monoclinic zirconium(IV) molybdate (space group C2/c) by HSE => calculated smallest direct gap 4.53 eV, density ρ 4.74 g/cc, ΔE vs. competing phases 38 meV/atom [lab value: density 4.771 g/cm³ (monoclinic, powder, X-ray density, X-ray diffraction)]
V3O7(OH) (space group P21/m) by HSE => calculated smallest direct gap 3.55 eV
monoclinic Bi₂In₄S₉ (space group P2₁/m) by HSE => calculated smallest direct gap 2.55 eV
monoclinic TiSi₂O₆ (space group C2/c) by HSE => calculated smallest direct gap 5.35 eV, density ρ 3.17 g/cc, ΔE vs. competing phases 39 meV/atom
NaIrSe2 (space group R-3m) by HSE => calculated smallest direct gap 1.90 eV, calculated band gap in the presence of spin-orbit coupling 1.76 eV
cobalt blue (CoAl₂O₄) by r²SCAN => calculated smallest direct gap 2.34 eV [lab value: CoAl2O4 (Fd-3m): band gap 3.9 eV (powder, nanostructure, diffuse reflectance)]
CdAl4As4S (space group R3m) by r2SCANh => calculated smallest direct gap 2.57 eV, calculated band gap in the presence of spin-orbit coupling 2.31 eV, density ρ 3.96 g/cc, ΔE vs. competing phases -12 meV/atom
orthorhombic HfWO₄ (space group Cmmm) by HSE => calculated smallest direct gap 0.71 eV
orthorhombic Bi₂TeO₆ (space group Cmce) by HSE => calculated smallest direct gap 2.86 eV
monoclinic LaCuS₂ (space group P2₁/c) by HSE => calculated smallest direct gap 2.19 eV, calculated band gap in the presence of spin-orbit coupling 2.19 eV
CuSbS3 (space group R-3) by HSE => calculated smallest direct gap 0.93 eV, calculated band gap in the presence of spin-orbit coupling 0.86 eV
hexagonal BaCa₂In₆O₁₂ (space group P-6) by HSE => calculated smallest direct gap 3.62 eV, calculated band gap in the presence of spin-orbit coupling 3.61 eV
monoclinic CsAsBr₄ (space group C2/m) by HSE => calculated smallest direct gap 3.45 eV
monoclinic Sr₇W₄O₁₉ (space group C2/m) by HSE => calculated smallest direct gap 4.24 eV
rhombohedral CaAl₂Sb₂O₇ (space group R32) by HSEsol => calculated smallest direct gap 4.60 eV, density ρ 4.20 g/cc, ΔE vs. competing phases 82 meV/atom
KGaH4P4O14 (space group P-1) by HSE => calculated smallest direct gap 7.61 eV
La3AsS6 (space group Cmc21) by HSE => calculated smallest direct gap 2.85 eV, calculated band gap in the presence of spin-orbit coupling 2.69 eV
tetragonal MgInGaO₄ (space group P4₁22) by HSE => calculated smallest direct gap 3.88 eV, density ρ 5.76 g/cc, ΔE vs. competing phases 30 meV/atom
monoclinic GaAlO₃ (space group C2/m) by HSE => calculated smallest direct gap 5.25 eV [lab value: GaAlO3 (alloy, R-3c): band gap 6.45 eV (film, XPS energy-loss onset)]
orthorhombic Tl₂TiO₃ (space group Pnma) by HSE => calculated smallest direct gap 1.26 eV, calculated band gap in the presence of spin-orbit coupling 1.04 eV
Na3Ca3AlSb4 (space group P63mc) by HSE => calculated smallest direct gap 1.00 eV
triclinic BaLa₂F₈ (space group P-1), no spin by PBE0 => calculated smallest direct gap 10.21 eV, density ρ 5.76 g/cc
orthorhombic Sr₂SiS₄ (space group Pnma) by HSE => calculated smallest direct gap 4.15 eV, calculated band gap in the presence of spin-orbit coupling 4.14 eV [lab value: Sr2SiS4 (monoclinic P21/m): band gap 4.35 eV (powder, diffuse reflectance)]
YU2O7 (space group I4) by HSE => calculated smallest direct gap 2.51 eV
γ-indium sesquiselenide by HSE => calculated smallest direct gap 1.96 eV, calculated band gap in the presence of spin-orbit coupling 1.86 eV [lab value: band gap 1.81 eV (γ)]
inverse spinel dizinc stannate (space group P4₁22) by HSE => calculated smallest direct gap 3.28 eV, calculated band gap in the presence of spin-orbit coupling 3.28 eV, density ρ 6.40 g/cc, ΔE vs. competing phases 8 meV/atom [lab value: Zn2SnO4 (spinel, Fd-3m): density 6.393 g/cm³ (X-ray density)]
triclinic Ag₂HgGeSeS₃ (space group P1) by HSE => calculated smallest direct gap 1.58 eV
rhombohedral SbSiTe₃ (space group R-3) by HSE => calculated smallest direct gap 0.93 eV, calculated band gap in the presence of spin-orbit coupling 0.67 eV [lab value: band gap 0.6 eV (powder, optical absorption edge)]
monoclinic Sr₃B₂S₆ (space group C2/c) by r2SCANh => calculated smallest direct gap 3.33 eV, density ρ 3.08 g/cc, ΔE vs. competing phases -16 meV/atom
NaGaGeSe4 (space group I-4) by HSE => calculated smallest direct gap 3.15 eV
tetragonal Mg₂SnSiAs₄ (space group I-4) by HSE => calculated smallest direct gap 1.90 eV
Sc2I3 (space group C2/m) by HSE => calculated smallest direct gap 1.13 eV, calculated band gap in the presence of spin-orbit coupling 0.88 eV